Computed values

AlAu3Na4 in I4/mcm, #140
functional: r²SCAN
heat of formation: -0.34 eV atom⁻¹

Rh4Tm5Ge10 in P4/mbm, #127
functional: r²SCAN
heat of formation: -0.84 eV atom⁻¹

RuTi5 in C2/m, #12
functional: r²SCAN
heat of formation: -0.28 eV atom⁻¹

AgAuCd2 in Fm-3m
functional: r²SCAN
heat of formation: -0.16 eV atom⁻¹

MgSHCl in P6_3mc, #186
functional: r2SCAN+rVV10
heat of formation: -1.29 eV atom⁻¹

GaIn3O6 in Ia-3, #206
functional: r²SCAN
heat of formation: -1.87 eV atom⁻¹

Sn3Ca in Pm-3m, #221
functional: r²SCAN
heat of formation: -0.36 eV atom⁻¹
experiment: formation enthalpy -179.9 kJ/mol (powder, 298 K, experimental value quoted from Kubaschewski and Villa)

wilkmanite (Ni3Se4) in C2/m
functional: r²SCAN
heat of formation: -0.33 eV atom⁻¹